Calculated properties

Task: estimate the PET-OMat-S (machine-learned potential) result for CdLi2SiTe4 (I-42m, #121).
Answer: compression modulus 26 GPa

Task: estimate the PBEsol result for CrRh3 (Pm-3m, #221) (ε_[111] = +2.4%, uniaxial).
Answer: net magnetization 0.29 μB per atom

Q: What does PBEsol give for AgPS3 (Immm, #71) (remark: doubtful: it relaxed to a cell whose proportions differ from the given one's by over 8%)?
A: The atomic volume is 23.3 Å³ per atom.
As measured, AgPS3 (C2/m) has a volume of 21.13 Å³/atom (diffraction).

Task: estimate the EAM (force field) result for Co5Ni3 (I-4m2, #119).
Answer: elastic constant C44 109.6 GPa, νH 0.326, polycrystalline longitudinal sound velocity 5.553 km s⁻¹, transverse wave speed cT in a polycrystalline solid 2.820 km s⁻¹ and Debye temperature from elastic constants 422.3 K